DFT results

Crystal & Symmetry & System & Theory & Remark & Result & measured \\
\hline
B2 NiAl & - & +1% uniaxial strain along [110] & PET-MAD-S 1.6 (machine-learned potential) & - & strain energy 0.651 meV/atom; uniaxial stress (tension positive) 1.807 GPa & - \\
ZnGaNO & No. 29 & - & SevenNet-l3i5 (machine-learned potential) & - & E$_{f}$ -0.97 eV atom⁻¹ & - \\
Ag$_{2}$PbCl$_{4}$ & No. 12 & - & WC & - & atomic volume 26.4 Å3/atom & - \\
rock-salt InAs & Fm-3m & -1% biaxial strain in the (001) plane & PET-OMat-S (machine-learned potential) & - & strain energy 2.188 meV/atom; mean in-plane stress (negative in compression) -1.481 GPa & - \\
TaAu2Ga & Cmmm & - & DFT-HSE06 & - & mean density of states in a window of roughly ±0.4 eV centred on E$_{F}$ 0.362 states/eV per atom; Γ-point frequency of the computational cell's topmost phonon branch 151.4 cm^-1 & - \\
Hf$_{2}$ZrAg & No. 123 & - & DFT-PBEsol & without LO-TO splitting & highest-frequency Γ mode without LO–TO splitting 187 cm^-1 & - \\
CuGa$_{3}$As$_{2}$Se$_{2}$ & No. 115 & at 4.5 GPa & OFR2 & - & calculated electronic band gap 0.40 eV & - \\
Au2RuBr6 & R-3 & on the lattice of Ag2RuBr6 & DFT-HSE06 & - & mean density of states in a window of roughly ±0.2 eV centred on E$_{F}$ 0.505 states/eV per atom; spin polarization ratio near the Fermi energy -97.17 %; largest on-site spin moment 0.835 μ_B & - \\
SnS$_{2}$ & No. 4 & - & SevenNet-0 (machine-learned potential) & - & wavenumber of the lowest-lying optical phonon at the Brillouin zone centre (negative if imaginary) 25.87 cm^-1 & - \\
BaMgC2O6 & R-3 & - & DFT-HSE06 & - & lattice parameter along the a axis 5.016 Å; unit-cell parameter c 17.01 Å; theoretical density 3.785 g cm⁻³; mean distance to the closest neighbouring atom 1.509 Å & BaMgC2O6 (norsethite): density = 3.838 g/cm³ (298 K, X-ray cell volume) \\
GaAl$_{2}$BP$_{4}$ & No. 156 & - & DFT-r2SCAN & - & atomic volume 18.3 Å3/atom & - \\
SiO$_{2}$ & No. 164 & - & DFT (LDA) & without LO-TO splitting & highest-frequency Γ mode without LO–TO splitting 853 cm^-1 & SiO2 (rutile (stishovite), P42/mnm): highest zone-centre phonon = 967 cm⁻¹ (Raman scattering) \\
LiSnNO & No. 160 & - & DFT-r2SCAN & - & atomic volume 13.2 Å3/atom & - \\
KNa$_{2}$AuO$_{2}$ & No. 58 & - & N12 & - & atomic volume 18.0 Å3/atom & volume = 18.71 Å³/atom (diffraction) \\
ZrMn2B4 & Imm2 & - & DFT-PBEsol & doubtful: it relaxed to a cell whose proportions differ from the given one's by over 8% & E$_{f}$ -0.46 eV atom⁻¹ & - \\
Sr$_{4}$ZnAu & No. 123 & - & DFT-HSE06 & - & mean density of states in a window of roughly ±0.2 eV centred on E$_{F}$ 1.194 states/eV per atom & - \\
RhPt$_{2}$Sn & No. 123 & -1.2% uniaxial strain along [110] & WC & - & mean density of states in a window of roughly ±0.2 eV centred on E$_{F}$ 0.643 states/eV per atom; Fermi velocity averaged over the Fermi surface 3.016 10⁵ m/s & - \\
cubic perovskite BaSiO$_{3}$ & - & - & optPBE-vdW & - & E$_{f}$ -2.71 eV atom⁻¹ & BaSiO3 (P212121): formation enthalpy = -1597 kJ/mol (298 K) \\
Cu$_{2}$CdHfSe$_{2}$Te$_{2}$ & No. 42 & - & AM05 & doubtful & harmonic mean of the directional hole effective masses 0.620 m₀ & - \\
Zr2PtNiGe2 & R3m & - & CAM-B3LYP & without LO-TO splitting & highest-frequency Γ mode without LO–TO splitting 249 cm^-1 & - \\
In$_{2}$Al$_{2}$SbAs$_{3}$ & No. 115 & -1.5% uniaxial strain along [001] & DFT-r2SCAN & - & atomic volume 26.9 Å3/atom & - \\
zincblende ZnS & No. 216 & -0.5% biaxial strain in the (111) plane & PBEsol+D3 & - & strain energy 0.648 meV/atom; mean in-plane stress (negative in compression) -0.863 GPa & - \\
LaBiAl$_{2}$O$_{6}$ & No. 146 & +3% biaxial strain in the (0001) plane & DFT (LDA) & - & strain energy 24.88 meV/atom; mean in-plane stress (negative in compression) 11.93 GPa & - \\
Nb3Mo3RuCu & Pmm2 & - & DFT-HSE06 & - & mean density of states in a window of roughly ±0.2 eV centred on E$_{F}$ 0.585 states/eV per atom & - \\